DFT results

r2SCAN gives Y₄Ni₁₃C₄ (No. 65) a bulk modulus of 170 GPa. r2SCAN+U gives CaFeO₂Cl (No. 12) a bulk modulus of 73 GPa. r2SCAN+U predicts that MnAsO₄·H₂O (No. 15) has a bulk modulus of 63 GPa. r2SCAN+U gives CrTi₃Sb₂(PO₄)₆ (No. 1) a bulk modulus of 48 GPa. r2SCAN+U gives SrCoAsO6 (P312) a bulk modulus of 116 GPa. r2SCAN gives Ba₃SrMg₂Si₄O₁₄ (No. 8) a bulk modulus of 91 GPa. r2SCAN gives Sc₂HfPd (No. 123) a bulk modulus of 93 GPa. r2SCAN gives TaNb₆Ru (No. 139) a bulk modulus of 196 GPa. r2SCAN predicts that Mg₂Co₂In (No. 71) has a bulk modulus of 78 GPa. r2SCAN predicts that Dy₃Ni₇B₂ (No. 194) has a bulk modulus of 151 GPa. r2SCAN gives MgV₂Pd₉ (No. 123) a bulk modulus of 168 GPa. r2SCAN gives half-Heusler MgAuSn (No. 216) a bulk modulus of 80 GPa. r2SCAN+U predicts that NaBaVF₆ (No. 149) has a bulk modulus of 52 GPa. r2SCAN gives Zr₂MoNi (No. 123) a bulk modulus of 146 GPa. r2SCAN gives Y6TaO12 (R-3) a bulk modulus of 163 GPa. r2SCAN predicts that Cs₂K₂TeO₅ (No. 136) has a bulk modulus of 41 GPa. r2SCAN gives SrMg₄Ir₂ (No. 136) a bulk modulus of 69 GPa. r2SCAN+rVV10 predicts that Y₂SnTe (No. 166) has a bulk modulus of 58 GPa. r2SCAN predicts that Ca2Ir3PdGe4 (P-4m2) has a bulk modulus of 135 GPa. r2SCAN predicts that LaNi₂Ir (No. 166) has a bulk modulus of 124 GPa. r2SCAN predicts that LaTa₂N₄ (No. 63) has a bulk modulus of 251 GPa. r2SCAN gives Ti₂MoIn (No. 123) a bulk modulus of 137 GPa. r2SCAN+rVV10 gives C12H13BrO2 (C2) a bulk modulus of 13 GPa. r2SCAN+rVV10 predicts that SO₂ (No. 41) has a bulk modulus of 12 GPa. r2SCAN gives SrAu₂Zn₂ (No. 139) a bulk modulus of 72 GPa. Experiment gives CoSi (P213) a bulk modulus of 207 GPa. r2SCAN gives CoSi (No. 12) a bulk modulus of 232 GPa. r2SCAN gives NbO(AsO₄) (No. 62) a bulk modulus of 117 GPa. r2SCAN gives hexagonal Mn₅Si₃ (No. 193) a bulk modulus of 147 GPa. r2SCAN predicts that Ti₂CrIr (No. 225) has a bulk modulus of 188 GPa. r2SCAN+U gives Hf₂MoO₆ (No. 2) a bulk modulus of 239 GPa. r2SCAN gives LaMgAg2 (R-3m) a bulk modulus of 56 GPa. r2SCAN predicts that Ca₄ZnGa₃ (No. 25) has a bulk modulus of 36 GPa.